Calculated properties

## rhombohedral CsLi2AsBr6 (space group R-3)
PET-MAD-S 1.6 (machine-learned potential) results
min. optical phonon freq. at Γ (imag. as negative): 32.98 cm⁻¹

## monoclinic KAuI2 (potassium diiodoaurate) (space group C2/m)
DFT-PBEsol results
Γ-point frequency of the computational cell's topmost phonon branch: 208.8 cm⁻¹

## hexagonal NbCuAg (space group P63/mmc)
DFT-r2SCAN results
formation energy: 0.2 eV per atom

## hexagonal Ti6Ge2Si (space group P-62m)
DFT-PBEsol results
formation energy: -0.7 eV per atom

## Ti3W5 (space group Im-3m)
DFT-PBEsol results
Poisson's ratio (Hill): 0.372
isotropic aggregate V_P: 4.758 km/s
aggregate shear-wave velocity V_S: 2.148 km/s
Debye temperature from elastic wave velocities: 289.1 K

## monoclinic Cu2Al2SeS3 (space group C2)
DFT-r2SCAN results
remark: without LO-TO splitting
maximum zone-center phonon frequency (no LO-TO splitting): 437 cm⁻¹

## rhombohedral MoBr3 (molybdenum tribromide) (space group R-3c)
DFT-PBEsol results
remark: not the ground state
atomic volume: 26 A^3/atom
measured: MoBr3 (Pmmn): volume 28.53 Å³/atom (diffraction)

## tetragonal LaRu2Al2 (space group I4/mmm)
r2SCAN+SOC results
formation energy: -0.5 eV per atom